Calculations on a neutral vacancy on the Fe sublattice in Al8 Fe4 Lu1 (I4/mmm) (26-atom cell) with DFT-HSE06 yield a density of electronic states g(E) within roughly 0.4 eV on either side of the Fermi level of 0.308 states/eV per atom, a spin polarisation near the Fermi level of -25.33 %, a M_tot per cell of 15.81 Bohr magnetons and a largest single-site spin moment (m_max) of 2.668 Bohr magnetons.

Calculations on Mo substituting for Ta in Bi3 O7 Ta1 (C2221) (1 in 4) with DFT-PBEsol yield a M_tot per cell of 1 Bohr magnetons.

With BEEF-vdW, we obtain for DyAl (Pm-3m) a computed electronic band gap of 0.0 eV.

Calculations on ferroelectric lithium tantalate (R3c) with DFT (LDA) yield a computed widest gap in the density of states around E_F of 3.728 eV and a computed occupied-unoccupied gap of 3.728 eV. Experiment gives it a band gap of 4.7 eV.

With PET-MAD-S 1.6 (machine-learned potential), we obtain for Al1 B1 Cu2 S4(100) surface (I-4) (7.6 Å film) an E_surf of 1.2 J/m^2.

With TPSSh, we obtain for Sn substituting for Si (site 3 of 6) in Ge1 Si3 (P3m1) (1 in 24) a computed widest gap in the density of states around E_F of 0.831 eV and a computed occupied-unoccupied gap of 0.831 eV.

With MACE-MPA-0 (machine-learned potential), we obtain for Co2 Ga1 Ge2 (P-3m1) an elastic stiffness constant C44 of 54.26 GPa, a Poisson's ratio (Voigt–Reuss–Hill average) of 0.319, a v_L (polycrystal) of 5.302 km s⁻¹, a speed of sound (shear waves, polycrystal) of 2.735 km s⁻¹ and a Debye temperature (elastic) of 381.1 K.

Calculations on Ag1 Au3 Sc2(110) surface (P4mm) (9.9 Å film) with DFT-HSE06 (remark: doubtful: it includes the strain energy of another functional's geometry) yield an E_surf of 1.2 J/m^2.

Calculations on Ba1 Ga1 Li1 P2 (C2/m) with DFT (LDA) yield a computed direct band gap of 0.635 eV.

With DFT-r2SCAN, we obtain for Br substituting for Te (next to 6 Sn) in Pb1 Se1 Sn1 Te1 (R-3m) (1 in 8) a substitution energy of 0.0 eV.

Calculations on Al2 C1 In1 (P63/mmc) with DFT-PBEsol yield an a-axis length of 3.126 angstrom, a lattice parameter c of 13.88 angstrom, a density of 5.110 g cm⁻³, a nearest-neighbor distance averaged over all atoms of 2.318 angstrom and a shortest interatomic distance of 2.079 angstrom.

Calculations on 9R copper with DFT-HSE06 yield a computed electronic band gap of 0.0 eV. When Cu (Fm-3m) is measured, the band gap is 0 eV (a metal, no gap).